At the HSE06+D3(BJ) level, Mg5S3SeTe in Imm2 shows a calculated band gap of 2.66 eV.

According to GGA-PBEsol, LiInO2 in R-3m has a calculated band gap of 2.15 eV. In experiments on LiInO2 (I41/amd), the optical gap is 4.0 eV (from a Tauc plot, at an unstated temperature, by diffuse reflectance, on a powder).

According to mBJ, defect chalcopyrite HgAl2Se4 (-3% biaxial strain parallel to (110)) has a calculated band gap of 2.16 eV.

According to HSE03, Ba2ZrSnO6 in Fm-3m, No. 225 has a calculated band gap of 5.19 eV. Experimentally, BaZr0.5Sn0.5O3 (alloy, Pm-3m) has a band gap of 4.2 eV (UV-vis diffuse reflectance at room temperature).

At the PBE+D3(BJ) level, HfNbSe4 in C2/m, No. 12 shows a calculated band gap of 0.00 eV.

According to optB88-vdW, strontium cyanamide (SrCN2) in R-3m, No. 166 (constrained to the CaCN2 lattice) has a calculated band gap of 3.49 eV.

According to HSE06+D3(BJ)-ATM, WMoSe3S in P3m1, No. 156 has a calculated band gap of 1.21 eV.

According to HSE06@PBE, InGa3S4 in P3m1, No. 156 (+1.5% strain applied along the [1-100] axis) has a calculated band gap of 1.88 eV.